Calculated properties

Within DFT (r2SCAN), Al3GaPAsSb2 (Amm2) (remark: without LO-TO splitting) is found to have a highest optical phonon frequency at Γ of 381 cm-1.
Within optB88-vdW, Hf3GeO8 (Immm) is found to have a calculated smallest valence-to-conduction band gap at the same k-point of 2.115 eV.
L12-ordered Fe3Pt was studied in HSEsol, where its atomic volume equals 13.1 Å³/atom. Measurements on it find a volume of 12.97 Å³/atom (diffraction).
Within optB88-vdW, ZrTiS6 (Pm) is found to have an atomic volume of 20.2 Å³/atom.
Sc4TiO4 (I4/m) was studied in MACE-MPA-0 (machine-learned potential) (remark: without LO-TO splitting), where its highest optical phonon frequency at Γ equals 396 cm-1.
GaAl3P3Sb (Cm) was studied in DFT (r2SCAN), where its atomic volume equals 22.5 Å³/atom.
α-Bi2O3 (P21/c) (+1.6% biaxial strain in the (001) plane) was studied in DFT (r2SCAN), where its maximum distance from Bi to its first-shell neighbors equals 2.843 angstrom and its lattice strain perpendicular to the (001) planes equals -0.746 %.
Within hybrid DFT (HSE06), Ge3Bi2SeTe5 (R3m) is found to have an average DOS within approximately ±0.4 eV of the Fermi level of 0.198 states/eV per atom.
SrPd2Ga3 (P6/mmm) was studied in vdW-DF3-opt1, where its average DOS within approximately ±0.2 eV of the Fermi level equals 0.554 states/eV per atom.
IrRhPt10 (I4/mmm) was studied in DFT (PBEsol), where its lowest zone-centre optic mode frequency (negative when imaginary) equals 52.64 cm-1.
Within PET-OMat-S (machine-learned potential), Er4Au3Li (P4/mmm) (remark: not the ground state) is found to have a c44 of 28.41 GPa, a Poisson's ratio from the Hill-averaged bulk and shear moduli of 0.312, a longitudinal sound speed in the polycrystalline material of 2.886 km s⁻¹, an aggregate shear-wave velocity VS of 1.507 km s⁻¹ and a Debye temperature from elastic constants of 176.3 K.
Within DFT-LDA, MgTlInZnF6 (F-43m) is found to have a me* of 0.42 m_e.
Sr3PdAs4 (Immm) (+1.2% biaxial strain in the (001) plane) was studied in DFT (r2SCAN), where its cell parameter a equals 4.842 angstrom, its unit cell dimension b equals 5.895 angstrom, its c-axis length equals 15.51 angstrom, its ρ equals 5.019 g/cm^3, its average nearest-neighbour interatomic distance equals 2.769 angstrom and its minimum first-shell coordination distance d_min of Pd equals 2.513 angstrom.
AgCuZnSiSe4 (I-4) (+1% biaxial strain in the (100) plane) was studied in hybrid DFT (HSE06), where its atomic volume equals 23.1 Å³/atom.
Ce2Rh (R-3m) was studied in DFT (r2SCAN), where its atomic volume equals 23.6 Å³/atom.
GaAlO2 (R-3m) (+2.4% [1-100] uniaxial strain, lateral dimensions fixed) was studied in mBEEF, where its average DOS within approximately ±0.2 eV of the Fermi level equals 0.035 states/eV per atom, its total energy per atom referenced to zero strain equals 7.036 meV per atom and its applied uniaxial stress (σ > 0 for tension) equals 8.101 GPa.